Calculated properties

Calculations on NbHfN$_{2}$ in C2/m (+1.2% axial strain in the [100] direction) with DFT (PBE) yield an average volume per atom of 11.3 Å³ per atom.
With DFT (PBEsol), we obtain for ordered In$_{0.5}$GaAl$_{0.5}$O$_{3}$ in Cm an average volume per atom of 11.2 Å³ per atom.
Calculations on Ta$_{5}$ZrHf$_{4}$Si$_{6}$ in P3 with DFT (PBEsol) yield an average volume per atom of 17.0 Å³ per atom.
With PET-OMAD-S (machine-learned potential), we obtain for ordered In$_{0.375}$Al$_{0.625}$N in P3m1 (+1.5% axial strain in the [0001] direction) an average volume per atom of 12.4 Å³ per atom.
Calculations on ordered Sb$_{2}$Se$_{1.5}$Te$_{1.5}$ in P-1 ((001) in-plane biaxial strain of +1%) with PET-OMat-S+D3(BJ) (machine-learned potential) yield an average volume per atom of 29.2 Å³ per atom.
Calculations on PbF$_{2}$ (plumbous fluoride) in P4$_{1}$2$_{1}$2 with DFT (PBEsol) (remark: doubtful) yield an average volume per atom of 17.8 Å³ per atom. Experiment gives PbF2 (Fm-3m) a volume of 18.02 Å³/atom (diffraction).
With DFT (PBEsol), we obtain for ordered Mg$_{0.5}$Cd$_{0.5}$Ti$_{2}$O$_{4}$ in F-43m an average volume per atom of 11.3 Å³ per atom.
Calculations on B20 RuGe in P2$_{1}$3 with r2SCAN meta-GGA yield an average volume per atom of 14.3 Å³ per atom.
Calculations on SnOS in P4/nmm with DFT-LDA yield an average volume per atom of 15.2 Å³ per atom.
Calculations on NaLaO$_{2}$ (sodium lanthanum oxide) in R-3m with DFT (PBEsol) yield an average volume per atom of 15.9 Å³ per atom.
Calculations on ordered ZnSn$_{0.5}$Ge$_{0.5}$O$_{3}$ in R3 ((0001) in-plane biaxial strain of -0.8%) with DFT (PBEsol) yield an average volume per atom of 10.4 Å³ per atom.
Calculations on L12 GaFe$_{3}$ in Pm-3m (ferromagnetic (111) planes stacked antiferromagnetically) with DFT (PBEsol) yield an average volume per atom of 11.5 Å³ per atom. Experimentally, GaFe3 (Pm-3m) has a volume of 12.67 Å³/atom (diffraction).
Calculations on ScBiAu$_{2}$O$_{4}$ in P-3m1 ((0001) in-plane biaxial strain of +0.75%) with r2SCAN meta-GGA yield an average volume per atom of 16.1 Å³ per atom.
Calculations on ordered InTe$_{0.25}$Se$_{0.25}$S$_{0.5}$ in P3m1 (ordered P3m1 structure with 0% unlike-atom pairs) with PET-OMat-S+D3(BJ) (machine-learned potential) yield an average volume per atom of 29.2 Å³ per atom.
With SevenNet-0 (machine-learned potential), we obtain for CuSeO$_{4}$ (cupric selenate) in Cmcm (-0.75% axial strain in the [100] direction) an average volume per atom of 12.6 Å³ per atom.
Calculations on ordered TiW$_{0.5}$Mo$_{0.5}$Al$_{6}$ in I4/mmm (external pressure of 6 GPa) with EAM (force field) (remark: doubtful: it relaxed to a cell whose proportions differ from the given one's by over 8%) yield an average volume per atom of 15.9 Å³ per atom.